First-principles data

* LuRhO3 (R3c): r2SCAN formation energy -2.3 eV per atom; vs observed: LuRhO3 (Pnma): formation enthalpy = -1180 kJ/mol, or -2.45 eV per atom (at 298 K, by a solid-electrolyte electrochemical cell)
* KTlSe2 (I4/mcm): HSE06 formation energy -0.7 eV per atom
* Li3NbO4 (C2/m): r2SCAN formation energy -2.6 eV per atom
* Sr5Sb2O2 (Pnma): r2SCAN formation energy -2.0 eV per atom
* Ni7CuGeSi3 (Pm): r2SCAN formation energy -0.4 eV per atom
* Ru3SeS5 (P21): r2SCAN formation energy -0.7 eV per atom
* ScHf2Ti6N11 (C2/m): r2SCAN formation energy -1.8 eV per atom
* KC7Bi3 (P6/m): r2SCAN+rVV10 formation energy 0.0 eV per atom
* NbAsO5 (niobium oxide arsenate) (P-1): r2SCAN formation energy -2.0 eV per atom
* Zr3N4 (Pnma): r2SCAN formation energy -1.8 eV per atom
* TiNb2N4 (P63/mmc): r2SCAN formation energy -1.2 eV per atom
* BiCoO4 (P2/c): r2SCAN+U formation energy -1.0 eV per atom